Computed values

Within GGA-PBEsol, Pt2AuCu (space group P4mm) is found to have a θD from elastic constants of 256.9 K.
Within PBE0, Ca4SeSF4 (space group Cmmm) is found to have a Voigt–Reuss–Hill shear modulus of 23.35 GPa, a polycrystalline Young's modulus (Hill) of 62.58 GPa, a largest normal-mode wavenumber at the simulation cell's Brillouin-zone center of 405.0 cm⁻¹, a mixing enthalpy with respect to I4/mmm Ca2SeF2 and I4/mmm Ca2SF2 of 3.278 meV per atom, an isotropic Poisson ratio (VRH) of 0.340 and a polycrystalline longitudinal elastic wave velocity vl of 5.346 km s⁻¹.
Within GGA-PBEsol, ordered MgBiS2I0.5Br0.5 (space group Cm) is found to have a formation enthalpy of -0.96 eV per atom.
Within GGA-PBEsol, VAu4 (space group C2/m) is found to have a calculated bandgap energy of 0.00 eV.
Within GGA-PBEsol, Sr4Sb2O (space group I4mm) (on the lattice of Sr4Bi2O) (remark: doubtful) is found to have a static dielectric constant of 22.0.
Hf2ZrSSe5 (space group Cm) (+2% biaxial strain parallel to (001)) was studied in r2SCAN+D3(BJ), where its lowest q = 0 optical phonon frequency ν_opt (minus sign if imaginary) equals 55.87 cm⁻¹.
Within r2SCAN+D3(BJ), monoclinic NO2 (space group P21/c) (remark: doubtful) is found to have a volume per atom of 12.7 A^3/atom. Experimentally, it has a volume of 13.54 Å³/atom (228 K, diffraction).
Within GGA-PBEsol, HfO2 (space group Pca2_1) (+0.5% [100] uniaxial strain) is found to have a volume per atom of 11.0 A^3/atom. In experiments on unstrained HfO2 (P21/c), the volume is 11.53 Å³/atom (diffraction).
Within GW (G0W0 from r2SCAN), GaBP2 (space group P-4m2) (at a pressure of 8 GPa) is found to have a calculated lowest direct bandgap of 1.474 eV.
ordered Mg0.75Hg0.25Te (space group P-43m) (+1.5% [001] uniaxial strain) was studied in HSE, where its calculated bandgap energy equals 1.93 eV.
NaAuBaTeSe (space group P2) was studied in GGA-PBEsol, where its speed of sound (shear waves, polycrystal) equals 1.205 km s⁻¹ and its θD from elastic constants equals 127.5 K.
C49 ZrSi2 (-2% biaxial strain parallel to (001)) was studied in PET-OMat-S (machine-learned potential) (remark: without LO-TO splitting), where its ω_max(Γ) equals 426 cm⁻¹.
AgHg2InTeSe3 (space group Cm) was studied in PET-MAD-S 1.6 (machine-learned potential), where its formation enthalpy equals -0.36 eV per atom.
Cu3TaSeS2Te (space group Cm) was studied in r2SCAN+D3(BJ), where its average ε∞ equals 6.711 and its isotropically averaged refractive index n(λ → ∞) equals 2.591.
Within TPSS, BaSbAsO6 (space group P312) (remark: doubtful) is found to have a hole effective mass (harmonic mean over directions) of 3.545 m0.
Within PET-OMat-S (machine-learned potential), ordered In0.2Ga0.4Al0.4P (space group Cm) (remark: without LO-TO splitting) is found to have an ω_max(Γ) of 426 cm⁻¹.
Within HSE, TiRhPtAl (space group I-4m2) is found to have an elastic tensor component C33 of 355.1 GPa, an elastic tensor component C44 of 97.20 GPa, an isotropic Poisson ratio (VRH) of 0.305, a polycrystalline longitudinal elastic wave velocity vl of 5.705 km s⁻¹, a speed of sound (shear waves, polycrystal) of 3.021 km s⁻¹ and a θD from elastic constants of 413.9 K.
ZnSiO3 (space group Amm2) (with the lattice vectors of ZnGeO3) was studied in HSE, where its calculated bandgap energy equals 4.52 eV.
Pb4CdSTe4 (space group R-3m) (-1.6% biaxial strain parallel to (0001)) was studied in GW (G0W0 from r2SCAN), where its calculated bandgap energy equals 0.75 eV.
Sc2In2AlN5 (space group R3m) was studied in HISS, where its calculated lowest direct bandgap equals 4.215 eV.
Within r²SCAN, ordered Cd0.2Zn0.8S0.8Te0.2 (space group R3m) (remark: without LO-TO splitting) is found to have an ω_max(Γ) of 339 cm⁻¹.
Within GGA-PBEsol, CdBi2PbO6 (space group R3) is found to have a Voigt–Reuss–Hill shear modulus of 24.44 GPa, a polycrystalline Young's modulus (Hill) of 67.06 GPa, an elastic tensor component C11 of 157.6 GPa, an elastic tensor component C12 of 116.0 GPa and an elastic tensor component C13 of 53.27 GPa.
Within r²SCAN, Ti4WRu3 (space group I4/mmm) is found to have an electrical resistivity at 300 K of 20.8 micro-ohm cm.
Within r2SCAN+rVV10, HfIr2In (space group Fm-3m) is found to have a formation enthalpy of -0.70 eV per atom.